DFT results

[DFT-PBEsol] rock-salt ZnO, under uniaxial strain of +2% in the [110] direction (remark: without LO-TO splitting): top zone-centre optical mode = 273 cm⁻¹; vs expt.: unstrained ZnO (P63mc): highest zone-centre phonon = 551.7 cm⁻¹ (single crystal, 10 K, inelastic neutron scattering)
[PBEsol+D3(BJ)] SrSn2 (P6/mmm) (remark: without LO-TO splitting): top zone-centre optical mode = 159 cm⁻¹